First-principles data

Fe2CoMn (R3m), -1.5% biaxial strain in the (0001) plane, other dimensions held / GGA-PBEsol (remark: doubtful) / near-Fermi-level density of states (DOS, window half-width ≈ 0.2 eV) 1.443 states/eV per atom / average Fermi velocity 2.520 10⁵ m/s / DOS spin polarization near E_F -2.33 % / maximum site-projected spin moment 2.049 μB
In2Ga2Sb3As (Pmm2) / revPBE+D3(BJ) (remark: doubtful) / near-Fermi-level density of states (DOS, window half-width ≈ 0.2 eV) 0.013 states/eV per atom
Ru3Pd2Ge2Si3 (Cmmm), at 4.5 GPa / GGA-PBE / near-Fermi-level density of states (DOS, window half-width ≈ 0.2 eV) 0.310 states/eV per atom
SnWSe4 (P2/m), at 4 GPa / GGA-PBE / near-Fermi-level density of states (DOS, window half-width ≈ 0.2 eV) 0.402 states/eV per atom
In3Sb (Fm-3m) / GGA-PBEsol / near-Fermi-level density of states (DOS, window half-width ≈ 0.2 eV) 0.490 states/eV per atom / average Fermi velocity 10.62 10⁵ m/s
NaPt3Al (P6/mmm), +2% uniaxial strain along [0001] / GGA-PBE / near-Fermi-level density of states (DOS, window half-width ≈ 0.2 eV) 0.335 states/eV per atom / energy relative to the unstrained structure 3.166 meV per atom / applied uniaxial stress (σ > 0 for tension) 2.890 GPa
tantalum dioxide (Fm-3m), at 6 GPa / GGA-PBE / near-Fermi-level density of states (DOS, window half-width ≈ 0.2 eV) 1.393 states/eV per atom / average Fermi velocity 1.842 10⁵ m/s
Nb2Ru3 (R-3m), on the lattice of Mo2Ru3 / GGA-PBE / near-Fermi-level density of states (DOS, window half-width ≈ 0.2 eV) 1.054 states/eV per atom
NbRuO4 (Cmmm), -1% biaxial strain in the (010) plane / r²SCAN (remark: doubtful: the average over energy may be far from the value at the Fermi level itself, and can even change the other way) / near-Fermi-level density of states (DOS, window half-width ≈ 0.2 eV) 0.588 states/eV per atom
Pd2CuSn (P-6m2) / rSCAN / near-Fermi-level density of states (DOS, window half-width ≈ 0.2 eV) 0.380 states/eV per atom / average Fermi velocity 6.712 10⁵ m/s
ZrSeTe (P-6m2) / LDA / near-Fermi-level density of states (DOS, window half-width ≈ 0.2 eV) 0.420 states/eV per atom
FeI2, sheet, -1.2% biaxial strain in its plane / RPBE / near-Fermi-level density of states (DOS, window half-width ≈ 0.2 eV) 1.346 states/eV per atom / DOS spin polarization near E_F -100 % / maximum site-projected spin moment 3.307 μB
Bi2FeAlO6 (C2/m) / AM05 / near-Fermi-level density of states (DOS, window half-width ≈ 0.2 eV) 0.309 states/eV per atom / DOS spin polarization near E_F -59.17 %
Au (Fm-3m) / GGA-PBEsol / near-Fermi-level density of states (DOS, window half-width ≈ 0.2 eV) 0.284 states/eV per atom / average Fermi velocity 13.35 10⁵ m/s / shear modulus (VRH average) 23.78 GPa / Young's modulus E in the Hill approximation 68.26 GPa / elastic stiffness constant C11 193.7 GPa / elastic stiffness constant C12 167.3 GPa; vs experiment: shear modulus = 27.5 GPa, Young's modulus = 78 GPa (293 K), C11 = 192.3 GPa (single crystal, 300 K, adiabatic), C12 = 157 GPa (fcc)
Li2Ag3In3 (Cm), -1.5% biaxial strain in the (001) plane / PBE+D3(BJ) (remark: doubtful: the k-mesh, or the interpolation on it, may be too coarse) / near-Fermi-level density of states (DOS, window half-width ≈ 0.2 eV) 0.264 states/eV per atom
tellurium (C2/m) / LDA / near-Fermi-level density of states (DOS, window half-width ≈ 0.2 eV) 0.518 states/eV per atom / shear modulus (VRH average) 10.66 GPa / Young's modulus E in the Hill approximation 30.21 GPa / Poisson's ratio from the Hill-averaged bulk and shear moduli 0.417 / longitudinal acoustic velocity (polycrystalline average) 3.334 km s⁻¹ / shear sound speed (polycrystalline) 1.257 km s⁻¹; vs experiment: Te (A8, P3121): shear modulus = 16.7 GPa; Te (P3121): Young's modulus = 41.369 GPa, longitudinal speed of sound = 2610 m/s; Te (P3221): transverse speed of sound = 1.41 km/s (polycrystal, 98% dense, ultrasonic pulse-echo); Te (hexagonal, P3121): Poisson's ratio = 0.33